{"formula": "triclinic CaPb3Ga4O10", "sg": "No. 1", "xc": "CAM-B3LYP", "calculated band gap [eV]": 5.5}
{"formula": "monoclinic KO3Cl", "sg": "P21/m", "xc": "DFT-PBEsol", "calculated band gap [eV]": 5.4, "measured": "band gap 8.0 eV (reflection and photoemission yield spectra)"}
{"formula": "tetragonal cadmium diarsenide", "sg": "No. 98", "xc": "DFT-r2SCAN", "calculated band gap [eV]": 0.6, "measured": "band gap 1.0 eV (tetragonal)"}
{"formula": "tetragonal TaRu5Si4", "sg": "No. 123", "case": "-0.75% biaxial strain in the (110) plane", "xc": "DFT-HSE06", "calculated band gap [eV]": 0.0}
{"formula": "cubic SrYAl4", "sg": "No. 216", "case": "+1% biaxial strain in the (110) plane", "xc": "DFT (LDA)", "calculated band gap [eV]": 0.0}
{"formula": "rhombohedral Al7P2As3Sb2", "sg": "No. 160", "xc": "DFT-HSE06", "calculated band gap [eV]": 0.9}
{"formula": "trigonal Ga4P2AsSb", "sg": "No. 156", "case": "+2% uniaxial strain along [1-100]", "xc": "PBEsol+D3", "calculated band gap [eV]": 0.0}
{"formula": "MgBeZn2Se4", "sg": "R3m", "case": "on the lattice of MgBeZn2S4", "xc": "r²SCAN0", "calculated band gap [eV]": 4.1}
{"formula": "rhombohedral CdHg2Zn2Se5", "sg": "No. 160", "case": "+2.4% biaxial strain in the (0001) plane", "xc": "DFT-HSE06", "calculated band gap [eV]": 0.8}
{"formula": "monoclinic Si4GeSn3", "sg": "No. 3", "xc": "r²SCAN+SOC", "calculated band gap [eV]": 0.0}
{"formula": "rhombohedral LaAgPdIn", "sg": "No. 160", "xc": "DFT-HSE06", "calculated band gap [eV]": 0.0}
{"formula": "MgCd2ZnTe4", "sg": "R3m", "xc": "DFT-r2SCAN", "calculated band gap [eV]": 1.5}
{"formula": "monoclinic SrCaPb2TeSeS2", "sg": "No. 6", "xc": "evGW0@r²SCAN", "calculated band gap [eV]": 2.4}
{"formula": "cubic Ba2HfMnO6", "sg": "No. 225", "xc": "DFT-HSE06", "remark": "not the ground state", "calculated band gap [eV]": 3.1}
{"formula": "Na3Sr3P2Sb", "sg": "P-62m", "xc": "GW (G₀W₀@HSE06)", "calculated band gap [eV]": 2.0}
{"formula": "monoclinic copper(I) sulfide", "sg": "No. 12", "xc": "HSE06+D3(BJ)", "calculated band gap [eV]": 0.6, "measured": "Cu2S (phase not stated): band gap 1.2 eV"}
{"formula": "VMoS4", "sg": "Pm", "case": "on the lattice of ZrMoS4", "xc": "HISS+SOC", "calculated band gap [eV]": 0.0}
{"formula": "orthorhombic Cu2SnTe3", "sg": "No. 44", "xc": "DFT-HSE06", "remark": "doubtful", "calculated band gap [eV]": 0.2}
{"formula": "HfS2", "sg": "C2/m", "xc": "DFT-HSE06", "calculated band gap [eV]": 1.9, "measured": "HfS2 (P-3m1): band gap 2.0 eV (indirect)"}
{"formula": "rhombohedral MgCaO2", "sg": "No. 166", "xc": "DFT-HSE06", "calculated band gap [eV]": 6.0}
{"formula": "trigonal Al2PAs", "sg": "No. 156", "case": "at 0.5 GPa", "xc": "DFT-HSE06", "calculated band gap [eV]": 2.4}
{"formula": "tetragonal CdPt5P", "sg": "No. 123", "xc": "HSE12", "calculated band gap [eV]": 0.0}
{"formula": "orthorhombic Li3Cl2At", "sg": "No. 44", "xc": "DD-r²SCANH", "calculated band gap [eV]": 5.8}
{"formula": "Hf4NbWAl6", "sg": "C2/m", "xc": "optB86b-vdW", "calculated band gap [eV]": 0.0}